With r2SCAN meta-GGA, we obtain for TaZrMo2P4 [Amm2] a DOS near E_F (about ±0.2 eV) of 0.300 states/eV per atom.

Calculations on AlB2-type NbB2 [P6/mmm] with r2SCAN meta-GGA yield a DOS near E_F (about ±0.4 eV) of 0.332 states/eV per atom, an isotropically averaged Drude plasma energy of 8.671 eV, an intraband plasma frequency ω_p (E ∥ ab) of 8.556 eV, a free-carrier plasma energy in the c direction of 8.898 eV, a ρ_0λ averaged over transport directions of 6.008 10⁻¹⁶ Ω m² and a ρλ figure of merit for basal-plane transport of 6.071 10⁻¹⁶ Ω m².

Calculations on CrVO4-type indium orthophosphate with HSE06 hybrid DFT yield an atomic volume of 12 Å^3/atom. In experiments on it, the volume is 11.75 Å³/atom (diffraction).

Calculations on tetragonal MgZnO2 [I4_1/amd] (-0.8% [001] uniaxial strain) with rigid-ion Morse (force field) yield an E_strained − E_unstrained of 0.484 meV atom⁻¹ and a σ_uniaxial (tensile > 0) of -2.123 GPa.

With r2SCAN meta-GGA, we obtain for magnesium aluminium oxide spinel [Fd-3m] (+1.6% [110] uniaxial strain) a ρ of 3.559 g cm⁻³, a mean nearest-neighbour (NN) spacing of 1.914 angstrom, a shortest Al nearest-neighbour distance of 1.908 angstrom, a longest Al bond length in the first coordination shell of 1.929 angstrom and a ⟨ε_⊥⟩ of -0.427 %. Experiment gives unstrained MgAl2O4 (spinel, Fd-3m) a density of 3.55 g/cm³ (given as specific gravity).

With r2SCAN meta-GGA, we obtain for rhombohedral MgBe2Zn2S5 [R3m] (remark: without LO-TO splitting) a highest phonon wavenumber at q = 0 (without LO–TO splitting) of 615 cm⁻¹.

Calculations on 3R-TaS2 [R3m] with r2SCAN+rVV10 yield an atomic volume of 20 Å^3/atom. Measurements on TaS2 (Fmm2) find a volume of 35.06 Å³/atom (diffraction).

Calculations on Ti2VSi2 [P4/mbm] (-1% uniaxial strain along [110]) with HISS yield a DOS near E_F (about ±0.2 eV) of 0.298 states/eV per atom, an E_strained − E_unstrained of 1.255 meV atom⁻¹ and a σ_uniaxial (tensile > 0) of -3.041 GPa.

Calculations on tetragonal MnAg2SnTe4 [I-42m] with r2SCAN meta-GGA (remark: without LO-TO splitting) yield a highest phonon wavenumber at q = 0 (without LO–TO splitting) of 190 cm⁻¹.

With HSE06 hybrid DFT, we obtain for BeCdGeS3O [P1] (+2% biaxial strain in the (010) plane, other dimensions held) a calculated band gap of 2.8 eV.

Calculations on tetragonal La2Bi [I4/mmm] with HSE06 hybrid DFT yield a frequency of the lowest Γ-point optical mode (negative values denote imaginary frequencies) of 50.52 cm⁻¹.

Calculations on K3HF2 [P-3m1] with DFT (PBEsol) yield a frequency of the lowest Γ-point optical mode (negative values denote imaginary frequencies) of 81.24 cm⁻¹.

Calculations on hexagonal KGaC [P6_3/mmc] with r2SCAN meta-GGA yield a lattice parameter along the a axis of 3.472 angstrom, a lattice constant c of 10.34 angstrom, a ρ of 3.716 g cm⁻³, a mean nearest-neighbour (NN) spacing of 2.427 angstrom and a mean bond length at the Ga site for 3-fold coordination of 2.005 angstrom.

With DD-RSH-CAM, we obtain for rhombohedral aluminium nitride (AlN) [R3m] (remark: doubtful: the k-mesh, or the interpolation on it, may be too coarse) a calculated band gap of 6.3 eV. In the lab, AlN (wurtzite, P63mc) shows a band gap of 6.2 eV (300 K, direct).

With HSE06 hybrid DFT, we obtain for orthorhombic Sr2IrPtN2 [Pmmm] an atomic volume of 19 Å^3/atom.

Calculations on monoclinic InAu2Bi [Pm] with r2SCAN meta-GGA (remark: doubtful: it relaxed to a cell whose proportions differ from the given one's by over 8%) yield a bulk modulus B_0 of 80 GPa.

Calculations on YCoP2 [I-4m2] with DFT (PBEsol) yield an atomic volume of 16 Å^3/atom.

With DFT (PBEsol), we obtain for monoclinic Cs2Li3I5 [C2/m] (P = 6 GPa) a static dielectric constant of 7.

With DFT (PBEsol), we obtain for trigonal RbLaSnBr6 [P312] (+2% equibiaxial strain in (11-20), other strain components zero) a frequency of the lowest Γ-point optical mode (negative values denote imaginary frequencies) of 18.40 cm⁻¹, a mean high-frequency relative permittivity of 3.332 and a long-wavelength index of refraction (isotropic average) of 1.825.

With WC, we obtain for InAuZrCl6 [P3m1] (remark: doubtful: it includes the strain energy of another functional's geometry) an excess enthalpy over a mechanical mixture of P-3m1 In2ZrCl6 and P-3m1 Au2ZrCl6 of -1.513 meV atom⁻¹.

Calculations on tetragonal Mn8B3C [P422] with DFT (PBEsol) (remark: without LO-TO splitting) yield a highest phonon wavenumber at q = 0 (without LO–TO splitting) of 638 cm⁻¹.

With DFT (PBEsol), we obtain for HfAuZn2 [F-43m] a formation energy per atom of -0.3 eV per atom.

Calculations on monoclinic CsLiMgS2 [C2/m] with DFT-LDA yield an electron effective mass m* of 0.32 m_0.

With r2SCAN meta-GGA, we obtain for hexagonal Sc2CSb [P6_3/mmc] a formation energy per atom of -0.9 eV per atom.